| compound | space group | case | theory | volume per atom [Å³/atom] | experimental value |
|---|---|---|---|---|---|
| Cu2GeSe3 | Cc | - | PBE+D3(BJ) | 21.7 | volume 21.48 Å³/atom (293 K, diffraction) |
| PbSeSnTe | P4/mmm | under uniaxial strain of +2% in the [110] direction | GGA-PBEsol | 30.6 | - |
| Bi2O2Se | I4/mmm | under uniaxial strain of +4.5% in the [001] direction | DFT-LDA | 18.2 | unstrained Bi2O2Se (I4/mmm): volume 18.49 Å³/atom (diffraction) |
| TiSiC2 | P3m1 | - | MACE-MPA-0+D3(BJ) (machine-learned potential) | 11.5 | - |
| MgO4Sn3 | P4mm | - | PBE+D3(BJ) | 17.3 | - |
| N7Ti6Zr | R-3m | - | r2SCAN+rVV10 | 9.8 | - |
| ordered AgCl0.8Br0.2 | I4/mmm | - | GGA-PBE | 23.1 | - |
| CHfMoN | P-6 | - | MACE-MPA-0 (machine-learned potential) | 11.9 | - |
| K2SnSe3 | P-1 | - | PET-OMat-S (machine-learned potential) | 35.6 | - |
| Mo2N3Nb | P-6 | under uniaxial strain of +0.75% in the [0001] direction | GGA-PBEsol | 10.9 | - |
| HfSe8TiZr2 | R3m | - | revTPSS | 21.0 | - |
| wurtzite CdTe | P63mc | - | Stillinger-Weber (force field) | 34.0 | CdTe (F-43m): volume 34.01 Å³/atom (diffraction) |
| CaO6PbZr2 | Amm2 | - | MACE-MPA-0 (machine-learned potential) | 14.7 | - |
| NbSi2Ta2V | Amm2 | P = 6 GPa | GGA-PBE | 15.3 | - |
| Cd2HgS2Se | P3m1 | P = 1 GPa | GGA-PBE | 27.1 | - |
| InLi3 | Fm-3m | - | GGA-PBEsol | 17.7 | - |